Computed values

Br2 Cu1 O2 Sr2 (space group I4/mmm), on the r2SCAN+rVV10 structure by r2SCAN+rVV10 with independent particles and HSE06's gap, where absorption reaches 1 per μm (remark: by direct transitions alone, 0.68 eV above the indirect gap) → calculated optical gap 3.37 eV
double perovskite Cs₂NaFeCl₆ by vdW-DF3-opt2 → lattice constant a 10.256 Å [expt.: a = 10.333 Å (X-ray powder diffraction)]